Computed values

GeS (Pmma), (103) surface, ending in S over Ge, S and Ge
functional: r2SCAN+rVV10
work function: 5.39 eV
expt.: GeS (Pnma): work function = 5.32 eV (photoemission)

rock-salt LuSe (Fm-3m), (110) surface, ending in half a plane of LuSe over LuSe
functional: r2SCAN meta-GGA
work function: 2.62 eV

BaPdPtSn2 (P4/nmm), (101) surface, ending in 2 Ba over PdSn
functional: r2SCAN meta-GGA
work function: 1.88 eV

MnFeCo6 (Amm2, No. 38), (100) slab, terminated by MnCo3 over FeCo3
functional: r2SCAN meta-GGA
work function: 4.74 eV

Ba7Ga4Sb9 (Pmmn), (100) surface, ending in 2 Sb over 2 Ba
functional: r2SCAN+rVV10
work function: 3.60 eV

Y2Ir3Al (R-3m, No. 166), (10-11) slab, terminated by half a plane of Y over Ir2Al
functional: r2SCAN meta-GGA
work function: 2.93 eV

Zr23S32 (P1), (001) surface, ending in Zr3S4 over Zr2S4
functional: r2SCAN meta-GGA
work function: 3.61 eV

Sb16Se3 (R-3m, No. 166), (10-14) slab, terminated by Sb over Sb, Sb, Sb and Se
functional: r2SCAN+rVV10
work function: 4.48 eV

Y5SbTe5 (C2/m, No. 12), (001) slab, terminated by half a plane of Te over YTe
functional: r2SCAN+rVV10
work function: 3.94 eV

DyCoIn5 (P4/mmm, No. 123), (112) slab, terminated by 2 In over DyCoIn
functional: r2SCAN meta-GGA
work function: 4.21 eV

NbSiSb (P4/nmm, No. 129), (101) slab, terminated by Sb over Si
functional: r2SCAN meta-GGA
work function: 4.78 eV

B20 FeSi, (111) slab, terminated by half a plane of Fe over Si
functional: r2SCAN meta-GGA
work function: 4.50 eV

MnCo3Ga2 (Cmmm, No. 65), (001) slab, terminated by 3 Co over MnGa2
functional: r2SCAN meta-GGA
work function: 4.23 eV

Gd5In3O (I4/mcm, No. 140), (101) slab, terminated by half a plane of In over 3 Gd
functional: r2SCAN meta-GGA
work function: 3.27 eV

Ca5Pd2Au (I4/mcm), (110) surface, ending in half a plane of Ca4Pd2 over Pd
functional: r2SCAN meta-GGA
work function: 2.73 eV

RbHg2 (Imma, No. 74), (101) slab, terminated by 2 Hg over Rb
functional: r2SCAN meta-GGA
work function: 3.12 eV

LaMgZn2 (Fm-3m), (111) surface, ending in half a plane of Mg over Zn
functional: r2SCAN meta-GGA
work function: 3.69 eV

CaCu5-type SrCu5 (P6/mmm), (10-10) surface, ending in Cu over 2 Cu
functional: r2SCAN meta-GGA
work function: 4.43 eV

Cu2CdGeTe2Se2 (Fmm2, No. 42), (111) slab, terminated by half a plane of Se over Cd
functional: r2SCAN+rVV10
work function: 4.98 eV

ZrAuGa (P-6m2, No. 187), (0001) slab, terminated by Zr over Au
functional: r2SCAN meta-GGA
work function: 3.02 eV

Sc2ZrN (Immm, No. 71), (101) slab, terminated by Sc over ZrN
functional: r2SCAN meta-GGA
work function: 2.86 eV

Ca2PtRhO6 (C2/m, No. 12), (001) slab, terminated by O over Pt
functional: r2SCAN meta-GGA
work function: 5.98 eV

SrPd2As2 (I4/mmm, No. 139), (001) slab, terminated by half a plane of Sr over As
functional: r2SCAN meta-GGA
work function: 2.27 eV

La6Co13Sn (I4/mcm), (001) surface, ending in 2 La over La
functional: r2SCAN meta-GGA
work function: 2.57 eV